Ag (C2/m) by GGA-PBE => unit cell dimension a 4.116 Å, cell length b 4.174 Å, c lattice constant 2.909 Å, D_calc 10.05 g/cm3, mean NN distance 2.909 Å, angle β between the conventional lattice vectors a and c 134.5 deg [expt.: Ag (Fm-3m): density = 10.5 g/cm³ (bulk)]
SnPbSeTe (R3m) by rVV10 => unit cell dimension a 4.484 Å, c lattice constant 22.49 Å
monoclinic NaCuO2 (C2/m) by GGA-PBE => unit cell dimension a 6.652 Å, cell length b 2.780 Å, c lattice constant 6.128 Å, D_calc 4.027 g/cm3, mean NN distance 1.996 Å, angle β between the conventional lattice vectors a and c 120.4 deg [expt.: a = 6.351, b = 2.747, c = 6.103 Å (powder, time-of-flight neutron diffraction, on the paper's own axes)]
monoclinic AlGaNP (Pm) by GGA-PBE => unit cell dimension a 6.111 Å, cell length b 3.513 Å, c lattice constant 17.59 Å, angle β between the conventional lattice vectors a and c 90.03 deg
monoclinic ordered Sn0.5Ge1.5SiN4 (Pm), gallium-on-silicon substitution (site 1 of 2), 1 in 4 by GGA-PBEsol => unit cell dimension a 7.976 Å, cell length b 3.094 Å, c lattice constant 8.112 Å, average of the 4 shortest interatomic distances from the doping site 1.921 Å, ΔV/V (per-atom volumes) 2.645 %
ZnGePAs (R3m), Ga substituting for Zn, 1 in 7 by GGA-PBE => unit cell dimension a 4.013 Å, c lattice constant 19.28 Å, average of the 4 shortest interatomic distances from the doping site 2.436 Å, ΔV/V (per-atom volumes) 0.571 %
FeNbSe4 (Cm) by PBE+D3(BJ) => unit cell dimension a 12.63 Å, cell length b 3.376 Å, c lattice constant 5.571 Å, D_calc 6.568 g/cm3, mean NN distance 2.439 Å, angle β between the conventional lattice vectors a and c 98.46 deg
orthorhombic Co3NiSi8 (Fmmm), iron-on-cobalt substitution (site 2 of 2), 1 in 6 by GGA-PBE => unit cell dimension a 7.596 Å, cell length b 7.587 Å, c lattice constant 10.76 Å, average of the 8 shortest interatomic distances from the doping site 2.314 Å, ΔV/V (per-atom volumes) 0.179 %
KMn2As2 (I4/mmm), Al substituting for Mn, 1 in 10 by GGA-PBE => unit cell dimension a 3.995 Å, c lattice constant 14.11 Å, average of the 4 shortest interatomic distances from the doping site 2.505 Å, ΔV/V (per-atom volumes) 2.055 %
orthorhombic ordered HfSn0.5Si0.25Ge0.25O4 (Pmmm) by GGA-PBE => unit cell dimension a 6.264 Å, cell length b 6.706 Å, c lattice constant 6.737 Å, D_calc 7.675 g/cm3, mean NN distance 1.962 Å, average distance from Sn to its 6 nearest neighbors 2.090 Å
Cd2HgSSe2 (Imm2), Sb substituting for Hg, 1 in 5 by GGA-PBEsol => unit cell dimension a 4.256 Å, cell length b 4.360 Å, c lattice constant 17.77 Å, average of the 4 shortest interatomic distances from the doping site 2.728 Å, ΔV/V (per-atom volumes) 1.165 %
Se (Pbam) by PBE+D3(BJ) => unit cell dimension a 4.121 Å, cell length b 8.227 Å, c lattice constant 2.719 Å, D_calc 5.690 g/cm3, mean NN distance 2.487 Å, mean shortest distance from Se to any other atom 2.487 Å [expt.: Se (grey, P3121): density = 4.8 g/cm³ (298 K)]
monoclinic ordered Al0.4Ga0.6As (Cm), tin-on-aluminum substitution (site 2 of 2), 1 in 6 by GGA-PBE => unit cell dimension a 7.138 Å, cell length b 4.118 Å, c lattice constant 16.80 Å, average of the 4 shortest interatomic distances from the doping site 2.688 Å, ΔV/V (per-atom volumes) 2.726 %
rhombohedral AlCu (R-3m), tin-on-aluminum substitution, 1 in 16 by GGA-PBE => unit cell dimension a 2.818 Å, c lattice constant 12.35 Å, average of the 12 shortest interatomic distances from the doping site 2.809 Å, ΔV/V (per-atom volumes) 2.292 %
orthorhombic Au2S3 (Fdd2) by GGA-PBEsol => unit cell dimension a 11.51 Å, cell length b 14.19 Å, c lattice constant 4.998 Å, D_calc 7.976 g/cm3 [expt.: Au2S3 (amorphous): density = 8.75 g/cm³]
hexagonal WN (P6_3mc) by GGA-PBE => unit cell dimension a 2.916 Å, c lattice constant 6.443 Å
MnPS3 (C2/m) by rev-vdW-DF2 (remark: not the ground state) => unit cell dimension a 6.014 Å, cell length b 10.41 Å, c lattice constant 6.700 Å, D_calc 3.022 g/cm3, mean NN distance 2.154 Å, angle β between the conventional lattice vectors a and c 107.4 deg [expt.: a = 6.077, b = 10.524, c = 6.796 Å (on the paper's own axes)]
theta-Al2O3 by GGA-PBEsol => unit cell dimension a 11.81 Å, cell length b 2.921 Å, c lattice constant 5.637 Å [expt.: a = 11.795, b = 2.91, c = 5.621 Å (powder, diffraction structure refinement, on the paper's own axes)]
tetragonal ordered Sn0.5Ge0.5Se0.5Te0.5 (P4mm) by GGA-PBEsol => unit cell dimension a 4.187 Å, c lattice constant 6.151 Å, D_calc 6.128 g/cm3, mean NN distance 2.771 Å, closest atom–atom distance 2.567 Å
orthorhombic PtPdSi2 (Pmc2_1) by GGA-PBE => unit cell dimension a 3.558 Å, cell length b 6.085 Å, c lattice constant 5.623 Å, D_calc 9.757 g/cm3, mean NN distance 2.447 Å, closest atom–atom distance 2.428 Å
tetragonal BaCu3Ga4 (P4/mmm) by GGA-PBE => unit cell dimension a 4.336 Å, c lattice constant 8.271 Å
tetragonal CaN2 (I4/mmm), boron-on-nitrogen substitution, 1 in 16 by r²SCAN => unit cell dimension a 3.607 Å, c lattice constant 6.019 Å, mean distance between the dopant and the closest atom 1.293 Å, ΔV/V (per-atom volumes) 2.529 %
In2Si2O7 (C2/m) by GGA-PBEsol => unit cell dimension a 6.624 Å, cell length b 8.632 Å, c lattice constant 4.723 Å, D_calc 5.015 g/cm3, mean NN distance 1.721 Å, angle β between the conventional lattice vectors a and c 102.7 deg [expt.: a = 6.626, b = 8.604, c = 4.707 Å (single crystal, 300 K, single-crystal X-ray diffraction, on the paper's own axes), density = 5112 kg/m³, or 5.112 g/cm³]
monoclinic PbNiI4 (C2/m) by rev-vdW-DF2 => unit cell dimension a 13.42 Å, cell length b 4.145 Å, c lattice constant 7.761 Å, D_calc 6.090 g/cm3, mean NN distance 2.862 Å, angle β between the conventional lattice vectors a and c 102.3 deg